| formula | space group | case | theory | remark | result | experimental value |
|---|---|---|---|---|---|---|
| tungsten nickel silicide WNiSi | Amm2 | - | DFT-PBEsol | - | DOS near EF (about ±0.4 eV) 0.592 states/eV per atom | - |
| Mg2Cu intermetallic | P6222 | -1% uniaxial strain along [1-100] | EAM (force field) | doubtful: it relaxed to a cell whose proportions differ from the given one's by over 8% | V/N 20 Å³/atom | unstrained Mg2Cu (Fddd): volume = 18.22 Å³/atom (diffraction) |
| Cr3B4 | Immm | - | optB86b-vdW | - | DOS near EF (about ±0.2 eV) 0.670 states/eV per atom | - |
| magnesium tin oxide MgSnO2 | P4mm | at 6 GPa | SevenNet-0+D3(BJ) (machine-learned potential) | - | V/N 14 Å³/atom | - |
| Ni2AuPb | Fm-3m | - | MACE-MPA-0 (machine-learned potential) | - | E_form 0.1 eV/atom | - |
| Na6O2BrI | P4/mmm | - | PBE+D4 | - | hole eff. mass (directional harmonic avg.) 1.347 m0 | - |
| rhombohedral AlF3 | - | - | HSE06@PBE | - | calculated energy gap 10.5 eV | band gap = 11.0 eV (approximate value) |
| lead zirconium oxide Pb3Zr2O7 | I4/mmm | - | SevenNet-l3i5 (machine-learned potential) | - | V/N 16 Å³/atom | - |
| strontium cadmium ruthenium oxide SrCdRuO4 | I4mm | - | DFT-PBEsol | - | calculated density 6.771 g/cm³; mean nearest-neighbor separation 2.051 Å; length of lattice vector a 3.780 Å; c 12.53 Å; mean radius of the first coordination shell around the cadmium site 2.193 Å | - |
| CsRbMg2Br6 | P-6m2 | - | DFT (LDA) | - | E_form -1.9 eV/atom | - |
| MnFe2Co3 intermetallic | Cmmm | - | PET-OMat-S (machine-learned potential) | without LO-TO splitting | highest Γ-point phonon frequency 300 1/cm | - |
| K2O6BrCl | R3m | +2.4% uniaxial strain along [1-100] | DFT-PBEsol | - | V/N 17 Å³/atom | - |